First-principles data

| Compound | Symmetry | System | Functional | Remark | Result | lab value |
|---|---|---|---|---|---|---|
| CuIrAl10 | #47 | 2 + 2 superlattice | DFT-PBEsol | - | density of states within about 0.4 eV of the Fermi level 0.345 states/eV per atom | - |
| SrCaVO3 | #13 | 2 + 2 superlattice | DFT-PBEsol | not the ground state | magnetic moment 0.48 μB per atom | - |
| BeAl2Te4 | #82 | - | DFT-PBEsol | - | hole mass (harmonic mean over directions) 0.294 m_e | - |
| Pd2AuZn | #123 | - | r2SCAN+rVV10 | - | calculated band gap 0.00 eV | - |
| NaAgCd2In2S6 | #7 | 2 + 2 superlattice | DFT-HSE06 | - | density 4.180 g/cm³; mean distance to the nearest neighbour 2.491 Å; lattice constant a 6.029 Å; lattice constant b 8.191 Å; lattice constant c 13.89 Å; β of the conventional cell 115.7 ° | - |
| CsK2Au3As2 | R-3m | - | OFR2 | - | hole mass (harmonic mean over directions) 0.550 m_e | - |
| SnGeO4 | Cmmm | - | TASK | - | calculated band gap 2.65 eV | - |
| SrRh2B2 | Fddd | - | DFT-r2SCAN | - | volume 15.1 Å³ per atom | volume = 15.02 Å³/atom (diffraction) |